DFT (r2SCAN) run on ZrNb3N4 [Pm-3m, No. 221] finished: average DOS within approximately ±0.2 eV of the Fermi level = 0.467 states/eV per atom
r2SCANh run on rocksalt AlN, under uniaxial strain of +1.5% in the [001] direction finished: calculated smallest direct gap = 7.206 eV [experimental value: AlN (F-43m): smallest direct gap 5.93 eV (film, spectroscopic ellipsometry)]
DFT (PBEsol) run on Ag2Al2STe3 [Pc, No. 7], 42% unlike-species pairs, P1 ordering finished: effective mass of electrons = 0.14 m_e
DFT (r2SCAN) run on hafnon (HfSiO4), under uniaxial strain of -0.75% in the [110] direction finished: lattice constant a = 6.546 Å, unit-cell edge length c = 5.971 Å, D_calc = 7.024 g/cm³, ⟨d_NN⟩ = 1.703 Å, minimum first-shell distance around Hf = 2.101 Å, longest center-to-vertex distance in the Hf coordination polyhedron = 2.260 Å [experimental value: unstrained HfSiO4 (hafnon (zircon type), I41/amd): a = 6.572, c = 5.963 Å (synthetic); unstrained HfSiO4 (hafnon, zircon type, I41/amd): density 7 g/cm³]
r2SCAN+rVV10 run on Ti4AlC2Te [P-6m2] finished: average DOS within approximately ±0.2 eV of the Fermi level = 0.301 states/eV per atom
DFT (r2SCAN) run on Nb3TaO8 [Pmmm] finished: average DOS within approximately ±0.4 eV of the Fermi level = 0.416 states/eV per atom
SevenNet-l3i5 (machine-learned potential) run on Cu finished: incompressibility = 155 GPa [experimental value: bulk modulus 137 GPa]
DFT (PBEsol) run on MgCd2Te3 [C2, No. 5], [100], [010] shear strain component = +3% finished: ⟨d_NN⟩ = 2.820 Å, minimum first-shell distance around Te = 2.807 Å, longest center-to-vertex distance in the Te coordination polyhedron = 2.844 Å
RPA@r2SCAN run on Sc2PdCu [P4/mmm, No. 123] finished: formation energy per atom = -0.60 eV per atom
DFT (PBEsol) run on AlGa2N2P [P3m1, No. 156] finished: average DOS within approximately ±0.2 eV of the Fermi level = 0.075 states/eV per atom
DFT-LDA run on BeCaO2 [I-42d, No. 122] finished: calculated smallest direct gap = 4.775 eV
hybrid DFT (HSE06) run on CoNi4Cu3 [P2/m, No. 10] (remark: doubtful) finished: volume per atom = 11.8 Å³/atom
DFT-LDA run on ScVIr6 [P4/mmm], +1.5% shear strain between [100] and [001] finished: average DOS within approximately ±0.2 eV of the Fermi level = 0.782 states/eV per atom
DFT (r2SCAN) run on In2O3 [C2/m, No. 12], at 2 GPa finished: effective mass of electrons = 0.16 m_e [experimental value: In2O3 (cubic, Ia-3) at ambient pressure: electron mass 0.3 m_e]
TASK run on ScNbZn4 [F-43m, No. 216] finished: calculated bandgap = 0.00 eV
rev-vdW-DF2 run on BiSeBr [P3m1, No. 156] finished: volume per atom = 31.6 Å³/atom